Calculations on AuAgTe$_4$ (space group P2/c, No. 13) with PET-OMat, harmonic, on a structure that the potential relaxed and DFT didn't (remark: without LO-TO splitting) yield an ω$_{max}$(Γ) of 160 cm-1. In experiments on it, the highest zone-centre phonon is 158 cm⁻¹ (300 K, polarized Raman). With r2SCAN+D3, we obtain for bromargyrite (silver monobromide) (remark: without LO-TO splitting) an ω$_{max}$(Γ) of 90 cm-1. In the lab, it shows a highest zone-centre phonon of 79 cm⁻¹ (290 K, far-infrared reflection). With LAK, we obtain for GaSb (gallium(III) antimonide) (remark: without LO-TO splitting) an ω$_{max}$(Γ) of 215 cm-1. In experiments on it, the highest zone-centre phonon is 225.6 cm⁻¹ (zinc blende, Raman scattering). With r2SCAN, harmonic, we obtain for Ru$_2$USi$_2$ (space group I4/mmm, No. 139) (remark: without LO-TO splitting) an ω$_{max}$(Γ) of 417 cm-1. Experiment gives it a highest zone-centre phonon of 434 cm⁻¹ (body-centred tetragonal, single crystal, 300 K, Raman scattering).